Simulation summary

MEAM (force field) gives CoCu<sub>2</sub> intermetallic (space group No. 139) ((110) biaxial strain, ε<sub>∥</sub> = +2%, ε<sub>⊥</sub> = 0) an energy relative to the unstrained cell of 8.895 meV/atom and a mean in-plane stress, positive in tension of 5.422 GPa.
GGA-PBEsol predicts that Cr<sub>4</sub>CN<sub>3</sub> (space group No. 221) (pressure: 7.5 GPa) has a density of states within about 0.2 eV of the Fermi level of 0.795 states/eV per atom, a spin polarisation near the Fermi level of 27.57 %, a shear modulus (Hill average) of 141.1 GPa, a Young's modulus (Hill average) of 370.9 GPa, an elastic constant C11 of 656.8 GPa and an elastic constant C12 of 170.5 GPa.
r²SCAN predicts that lanthanum yttrium vanadium oxide (LaYV<sub>2</sub>O<sub>6</sub>) (space group No. 164) has a magnetic moment of 0.40 μB/atom.
PET-MAD-S 1.6 (machine-learned potential) gives tantalum lead sulfide (TaPbS<sub>2</sub>) (space group No. 194) (-0.8% (0001) biaxial strain) a volume of 21.7 Å³/atom.
PBE+D4 gives AlBP<sub>2</sub> (space group No. 187) a volume of 19.2 Å³/atom.
GW (G0W0 from PBE) predicts that GaBP2 (space group P-4m2) has a computed smallest direct gap of 1.585 eV.
r²SCAN+rVV10 predicts that Fe<sub>2</sub>PtNi intermetallic (space group No. 47) has a magnetic moment of 1.75 μB/atom.
PET-OMat-S (machine-learned potential) gives lithium bismuth chloride (LiBiCl<sub>6</sub>) (space group No. 148) (uniaxial [0001] strain of +2%) (remark: without LO-TO splitting) a highest zone-center phonon of 259 cm-1.
Measurements on unstrained SiO2 (P42/mnm) find an optical gap of 8.75 eV (single crystal, 290 K, optical absorption threshold). GW (G0W0 from PBE) gives stishovite (SiO2) (space group P42/mnm) (+3.6% shear strain between [100] and [001]) a computed band gap of 8.49 eV.
LDA predicts that niobium tungsten telluride (NbW<sub>3</sub>Te<sub>8</sub>) (space group No. 25) (remark: doubtful: it includes the strain energy of another functional's geometry) has a formation energy of -0.18 eV/atom.
revPBE gives Zr<sub>3</sub>CN<sub>2</sub> (space group No. 139) a density of states within about 0.2 eV of the Fermi level of 0.270 states/eV per atom.
LDA gives iron platinum boride (FePtB<sub>2</sub>) (space group No. 38) a magnetic moment of 0.00 μB/atom.